Simulation summary

* HfZnN2 (P3m1, No. 156), (11-20) surface plane, 9.7 Å film: HSE06 surface energy 1.62 J/m²
* Mo2Ti2N3 (I4/mmm, No. 139), (100) surface plane, 8.4 Å film: vdW-DF3-opt1 calculated band gap 0.00 eV
* NiK2F6 (Fm-3m, No. 225): LDA (remark: doubtful: it includes the strain energy of another functional's geometry) energy of formation -2.38 eV per atom [experiment: formation enthalpy = -1963 kJ/mol (at 298 K, by solution calorimetry)]
* ordered ScIn2Te0.5S3.5 (Pm, No. 6): r2SCAN+D3(BJ) density of states within about 0.4 eV of the Fermi level 0.413 states/eV per atom, energy of mixing from ScIn2Te4 and ScIn2S4 in the R-3m structure 0.417 meV/atom
* ordered Hf3.5Ti0.5CN (Pmm2, No. 25): HSE12 density of states within about 0.4 eV of the Fermi level 0.325 states/eV per atom
* ordered Cd0.125Hg0.875Te (Cm, No. 8), Se(Te) (site 3 of 8), 1 in 24: CAM-B3LYP calculated widest gap near the Fermi level 2.045 eV, calculated gap between filled and empty levels 2.045 eV
* rock-salt CdS (Fm-3m): PET-OMat-S (machine-learned potential) bulk modulus 66 GPa [experiment: CdS (greenockite, P63mc): bulk modulus = 60.7 GPa (single crystal, 298 K, adiabatic, constant electric field)]
* LuOBr, Te(Br) in a sheet, 12.5% Te: LAK (remark: doubtful) work function 5.76 eV
* Zr3PtRhPdAlIn2 (Pm): MACE-MPA-0 (machine-learned potential) elastic Debye temperature 272.4 K
* MgZnHg2STe3 (Amm2): PET-MAD-S 1.6 (machine-learned potential) bulk modulus 41 GPa
* TaZn2Al5 (C2/m), V substituting for Ta, 1 in 4: PBEsol density of states within about 0.4 eV of the Fermi level 0.400 states/eV per atom
* Ga2AlPSb2 (P1), Sn substituting for Sb (site 4 of 4), 1 in 12: HSE06 calculated widest gap near the Fermi level 0.744 eV, calculated gap between filled and empty levels 0.000 eV